Calculated properties

Task: estimate the r2SCAN result for NiO$_{4}$Sr$_{2}$ in I4/mmm.
Answer: formation energy from the elements -2.2 eV atom⁻¹

Q: What does r2SCAN+rVV10 give for the CuIn$_{3}$P$_{2}$Te$_{2}$ (0 0 1) surface in P$\bar{4}$m2 (remark: may be polar)?
A: The γ$_{surf}$ is 1.0 J m⁻².

Q: What does r2SCAN give for CaGaInO$_{4}$ in P4$_{1}$22?
A: The bulk modulus B$_{0}$ is 160 GPa.

Task: estimate the HSE06 result for BaHfNaO$_{6}$Sb in P2$_{1}$/m.
Answer: magnetization M 0.0 Bohr magnetons per atom

Q: What does r2SCAN give for C$_{8}$Hf$_{7}$Ta in Fm$\bar{3}$m?
A: The cell volume per atom is 12 A^3/atom.

Q: What does r2SCAN give for garnet-type Na$_{3}$O$_{12}$Sc$_{2}$V$_{3}$?
A: The magnetization M is 0.0 Bohr magnetons per atom.

Task: estimate the r2SCAN result for Tc$_{4}$Ti$_{2}$V$_{3}$ in P$\bar{3}$m1.
Answer: density 8.39 g/cm3, decomposition energy (negative if stable) 9 meV per atom, atomization energy per atom 5.87 eV atom⁻¹ and density of states at the Fermi energy 0.44 per eV per atom

Task: estimate the r2SCAN result for Cu$_{3}$NaO$_{12}$Ti$_{4}$ in P$\bar{1}$.
Answer: cell volume per atom 11 A^3/atom

Task: estimate the r2SCAN result for β-Nb2N in P-31m.
Answer: calculated E$_{g}$ 0.0 eV
Experiment gives Nb2N (phase not stated) a band gap of 0 eV (a metal, no gap).

Q: What does HSE06+D3 give for BaCdOTe in R3m?
A: The formation energy from the elements is -1.7 eV atom⁻¹.

Q: What does HSE06 give for Mg$_{7}$Ni$_{4}$O$_{17}$V$_{4}$ in P$\bar{1}$?
A: The calculated E$_{g}$ is 3.0 eV.

Q: What does r2SCAN give for Ca$_{2}$O$_{8}$Ru$_{3}$ in R$\bar{3}$m?
A: The cell volume per atom is 13 A^3/atom.

Q: What does HSE06 give for AsS3 in R-3c?
A: The calculated E$_{g}$ is 3.1 eV.

Task: estimate the HSE06 result for CuGaSiTe$_{4}$ in I$\bar{4}$.
Answer: calculated E$_{g}$ 1.6 eV

Task: estimate the LDA result for Al13O20 in C2/m (compare: mixture).
Answer: LDA equilibrium volume 9.37 A^3/atom, E$_{form}$ calculated within the LDA -3.295 eV atom⁻¹ and largest magnetic moment on any atom from DFT-LDA 0.19 μB

Task: estimate the r2SCAN+U result for inverse spinel nickel aluminum oxide in P4$_{1}$22.
Answer: bulk modulus B$_{0}$ 228 GPa

Q: What does r2SCAN+rVV10 give for AgKSe in P6$_{3}$/mmc?
A: The cell volume per atom is 26 A^3/atom.
Experiment gives AgKSe (P4/nmm) a volume of 25.84 Å³/atom (diffraction).

Task: estimate the r2SCAN+rVV10 result for BCuF$_{6}$ in C2/m.
Answer: formation energy from the elements -2.3 eV atom⁻¹

Task: estimate the HSE06 result for CaMg7Si8As16 in P1.
Answer: calculated E$_{g}$ 2.1 eV

Task: estimate the r2SCAN result for V9Hg2B16 in P-3m1.
Answer: density 7.08 g/cm3, decomposition energy (negative if stable) 66 meV per atom, atomization energy per atom 5.94 eV atom⁻¹ and density of states at the Fermi energy 0.44 per eV per atom

Q: What does PBEsol give for the PdY$_{2}$ (1 1 2) surface in Pnma?
A: The γ$_{surf}$ is 1.2 J m⁻².

Q: What does r2SCAN give for the O$_{8}$Ti$_{3}$Zn$_{2}$ (1 0 0) surface in P2$_{1}$/c?
A: The γ$_{surf}$ is 1.0 J m⁻².

Q: What does NEVPT2 give for O$_{6}$Ra$_{2}$TeZn in Fm$\bar{3}$m?
A: The Ni(II) ³T2 crystal-field band energy is 0.65 eV, the Ni²⁺ ³A_2 → ³T_1(F) transition energy is 1.13 eV and the Ni²⁺ ³A_2 → ³T_1(P) transition energy is 2.87 eV.

Task: estimate the LDA result for the (112) surface of Ni5AlP in P4/mmm (no spin).
Answer: γ$_{surf}$ 2.3 J m⁻²